DFT results

C6H4BCl3N2Se in C2/m by r²SCAN+rVV10 → calculated band gap 1.7 eV
HfTiNi2Si2 in R3m, -0.5% biaxial strain in the (0001) plane by TM → mean electron mass 0.74 m_e
intermetallic BaSr3Pd in I4mm, No. 107 by AM05 → energy of formation -0.2 eV/atom
TaW3Se8 in P-6m2, -2% uniaxial strain along [11-20] by LDA → density of states within about 0.4 eV of the Fermi level 0.207 states/eV per atom
intermetallic Hf3Pt5 in Pbam, No. 55 by HSE06 (remark: without LO-TO splitting) → top optical phonon 178 cm-1
intermetallic HfPdCu in I4mm, No. 107 by PBEsol (remark: without LO-TO splitting) → top optical phonon 197 cm-1
CuGaTeS in Cc, No. 9, (001)-plane biaxial strain: -2% by PET-MAD-S 1.6 (machine-learned potential) → volume 22 Å³/atom
Hf3BN2 in Immm, No. 71 by HSE06 → calculated band gap 0.0 eV
intermetallic GdCu2Al3 in P6/mmm, No. 191 by PET-OMat-S (machine-learned potential) → energy of formation -0.4 eV/atom
strontium copper germanide (SrCu4Ge3) in P4/mmm, No. 123, at the lattice parameters of SrAg4Ge3 by rev-vdW-DF2 → density of states within about 0.2 eV of the Fermi level 0.467 states/eV per atom
intermetallic Fe8Co in I4/mmm, No. 139 by r2SCAN → energy of formation -0.1 eV/atom
La3In3Se2S4 in P1, No. 1, at the lattice parameters of Y3In3Se2S4 by PBE0 → calculated band gap 1.8 eV
CBr2OS in P21/c, No. 14 by r²SCAN+D3(BJ) → hole mass (harmonic mean over directions) 2.951 m_e, shear modulus (Hill average) 5.30 GPa, Young's modulus (Hill average) 13.28 GPa, Poisson's ratio (Hill average) 0.254
BaRhO6Br in P312 by EV93 → hole mass (harmonic mean over directions) 2.266 m_e
NbAu4 in I4/m by PBEsol+DMFT → largest lasting moment of a d shell in the paramagnet 0.467 μB, largest instantaneous moment of a d shell 1.844 μB, mass enhancement of the quasiparticles 1.238
lead tin mercury telluride (Pb2Sn3HgTe6) in C2/m, No. 12, uniaxial strain ∥ [010]: -1.6% by r2SCAN → volume 32 Å³/atom
Fe6Co3PdNi2 in P4/mmm by PBEsol → calculated band gap 0.0 eV
europium lithium phosphide (EuLi4P3) in P4/mmm, No. 123 by PBEsol → density 3.446 g/cm³, mean distance to the nearest neighbour 2.444 Å, lattice constant a 4.077 Å, lattice constant c 7.905 Å, mean distance from the Li site to its 9 nearest neighbours 2.681 Å
CsIn3 in I-4m2, -1.5% uniaxial strain along [001] by LDA → calculated band gap 0.0 eV
intermetallic MnFe5Ga4 in P4/mmm, No. 123 by PBEsol+SOC → density of states within about 0.2 eV of the Fermi level 1.167 states/eV per atom, largest spin moment on one atom 2.108 μB, largest orbital moment on one atom, in size 0.044 μB
lithium cerium antimonide (Li3CeSb2) in P-3m1, No. 164 by B1WC → net moment 0.2 μB/atom
RhSn4 in P3121, -1% biaxial strain in the (11-20) plane by r2SCAN → strain normal to the (11-20) plane 0.871 %
MnZnF4 in Pnc2 by r²SCAN+rVV10 (remark: not the ground state) → largest spin moment on one atom 4.385 μB, energy relative to the P-1 structure -1.03 meV/atom
PbTaNO2 in P4/mmm, No. 123, at the lattice parameters of BaTaNO2 by HSE06@PBE → calculated smallest direct gap 1.694 eV
Sr2LuFeO6 in Fm-3m, -1% biaxial strain in the (001) plane by MACE-MPA-0 (machine-learned potential) (remark: not the ground state) → energy relative to the unstrained cell 2.030 meV/atom, mean in-plane stress, positive in tension -2.500 GPa
rock-salt HfN in Fm-3m by revTPSS → calculated band gap 0.0 eV; vs experimental value: band gap = 0 eV (a metal, no gap)
SrSO3 in P21/m by r2SCAN → volume 14 Å³/atom
CdSbSe2Cl in C2/m, No. 12, at the lattice parameters of CdSbS2Cl by PBEsol → shear modulus (Hill average) 21.48 GPa, Young's modulus (Hill average) 57.82 GPa, Poisson's ratio (Hill average) 0.346, longitudinal speed of sound in a polycrystal 3.844 km/s, transverse speed of sound in a polycrystal 1.867 km/s
intermetallic Au6Ga in R-3, No. 148 by HSE06 → calculated band gap 0.0 eV
zirconium palladium germanide (Zr4Pd7Ge6) in Im-3m, No. 229 by MACE-MPA-0 (machine-learned potential) → energy of formation -0.7 eV/atom
tin carbide (SnC) in P3m1, No. 156 by PBEsol → energy of formation 0.8 eV/atom
MgBe3Ge4P8 in C2, No. 5, (001)-plane biaxial strain: -2.25% by HSE06 → calculated smallest direct gap 1.463 eV, hole mass (harmonic mean over directions) 0.315 m_e, mean in-plane stress, positive in tension -4.554 GPa